| Crystal | Symmetry | Case | Functional | Result | expt. |
|---|---|---|---|---|---|
| tetragonal bismuth(III) oxybromide | - | (001) biaxial strain, ε$_{∥}$ = -4.5%, ε$_{⊥}$ = 0 | rev-vdW-DF2 | absorption edge at α = 10 μm⁻¹ 3.492 eV; power reflection coefficient at 589 nm 24.39 %; RI at 589 nm 2.951; imaginary refractive index (589 nm) 0.000; RI at 193 nm 1.784; imaginary refractive index (193 nm) 2.469 | BiOBr (layered BiOBr, P4/nmm): refractive index = 2.2 (nanostructure, at 1550 nm, in the basal plane, spectral ellipsometry) |
| tetragonal Ir$_{8}$Li$_{3}$ZnGe$_{4}$ | I4/mmm, tetragonal | - | PBEsol | density 15.22 g/cc; average nearest-neighbor distance 2.551 Å; lattice parameter a 5.984 Å; c 11.66 Å; mean distance between the iridium site and the 14 closest atoms 2.740 Å | - |
| tetragonal Mn$_{2}$Fe$_{5}$Pt | P4mm, tetragonal | - | PET-OMat-S (machine-learned potential) | ΔE$_{f}$ -0.01 eV atom⁻¹ | - |
| monoclinic C$_{2}$H$_{4}$O$_{2}$SSe | Pc, monoclinic | uniaxial strain ∥ [010]: -3%, transverse dimensions constant | DD-PBE0 | calculated smallest valence-to-conduction band gap at the same k-point 6.175 eV | - |